Computed values

[PBE] NaLiMn2S4 in Pm, -4.5% biaxial strain in (001), no Poisson relaxation: average nearest-neighbor distance ⟨dNN⟩ = 2.295 Å, shortest Li–X distance (X in the first shell) = 2.377 Å, distance from Li to its farthest first-shell neighbor = 2.419 Å
[AM05] Pb2SO5 in C2/m, -3% uniaxial strain parallel to [010]: calculated direct gap Eg,dir = 3.251 eV
[MACE-MPA-0+D3(BJ) (machine-learned potential)] KYS2 in R-3m: bulk elastic modulus = 46 GPa
[PBE+D3(BJ)] MoReS2Se2 in P-6m2, +0.5% biaxial strain in the (0001) plane: calculated Eg = 0.00 eV
[HSE06] GaN: calculated Eg = 3.24 eV; vs measured: band gap 3.44 eV (wurtzite, 300 K)
[rSCAN] rock-salt RbI, at 4.5 GPa: CBM effective mass = 0.47 m_0; vs measured: RbI (Fm-3m) at ambient pressure: electron mass 0.72 m_e (polaron mass, cyclotron resonance)
[MACE-MPA-0+D3(BJ) (machine-learned potential)] ordered In0.5Al0.5Sb in F-43m: V/N = 31.6 Å³/atom
[HSEsol] paraelectric LiNbO3 in R-3c: calculated direct gap Eg,dir = 3.869 eV; vs measured: LiNbO3 (R3c): smallest direct gap 3.9 eV (single crystal, 298 K, direct transition)
[PBE] monoclinic Cu2GeS3 in Cc: V/N = 18.9 Å³/atom
[PET-MAD-S 1.6 (machine-learned potential)] monoclinic WO3 in P21/c, +2% uniaxial strain along [010]: strain-induced change in total energy = 1.343 meV/atom, axial stress under uniaxial loading (tensile positive) = 1.078 GPa
[PBE] WC-type VN: V/N = 8.6 Å³/atom; vs measured: VN (Fm-3m): volume 8.79 Å³/atom (diffraction)
[r2SCAN] HfTa2Nb2C5 in Imm2: calculated Eg = 0.00 eV
[optB88-vdW] ordered Cd0.5Zn0.5Cl2, nanosheet (remark: doubtful: the pseudopotential, basis or grid may have caused an error): lowest Γ-point phonon frequency excluding acoustic modes (imaginary reported as negative) = -150.9 1/cm
[PBEsol] HfZrAu2Al2 in P-62m: D_calc = 10.96 g cm⁻³, average nearest-neighbor distance ⟨dNN⟩ = 2.679 Å, unit-cell edge length a = 6.779 Å, lattice parameter c = 8.196 Å, mean first-shell distance at the Au site = 2.756 Å
[PBE+U] Cs2VO3 in Cmcm: largest local spin magnetic moment μ_spin = 1.070 μB
[PBE] Ti3Pt3Ga2B in Amm2: near-Fermi-level density of states (DOS, window half-width ≈ 0.2 eV) = 0.793 states/eV per atom